Simulation summary

1. HfZr (Cm): PET-MAD-S 1.6 (machine-learned potential) K0 85 GPa
2. C2 Ge3 Si1 (P3m1, no. 156): DFT-LDA atomic volume 14.9 Å3/atom
3. intermetallic FePtNi6 (P4/mmm, no. 123), -0.5% biaxial strain in the (110) plane: EAM (force field) strain energy 0.559 meV per atom, mean in-plane normal stress in the tension-positive convention -1.621 GPa
4. BaCaSn2O6 (barium calcium tin oxide) (Pm, no. 6): GGA-PBEsol average Sn-site bond length (6 nearest neighbors) 2.051 Å
5. TiSnS4 (titanium tin sulfide) (I-4, no. 82), -3% uniaxial strain along [001]: DFT-LDA (remark: doubtful) static dielectric constant κ 13.3
6. cubic BaTiO3 (Pm-3m): PET-OMAD-S+D3(BJ) (machine-learned potential) atomic volume 12.3 Å3/atom; vs lab value: volume 13.61 Å³/atom (diffraction)
7. PbGe (P63/mmc), at 4.5 GPa: DFT-LDA electronic DOS g(EF) 0.507 states/eV per atom
8. intermetallic CaMg14W (P-6m2, no. 187): GGA-PBEsol formation enthalpy 0.18 eV per atom
9. Al1 In1 N1 Sb1 (Cm, no. 8), +1% biaxial strain in the (010) plane: GGA-PBEsol lattice constant a 17.21 Å, b-axis length 3.200 Å, cell parameter along the c axis 5.848 Å, mass density 5.821 g cm⁻³, mean NN distance 2.178 Å, shortest Al nearest-neighbour distance 1.848 Å
10. intermetallic Ce2Ni2In (P4/mbm, no. 127): GGA-PBE atomic volume 20.8 Å3/atom
11. PbCd4Se5 (lead cadmium selenide) (Imm2, no. 44): WC directional harmonic mean hole mass ⟨1/mh*⟩⁻¹ 1.798 m_e
12. CuPt-type InGaP2: GGA-PBEsol K0 73 GPa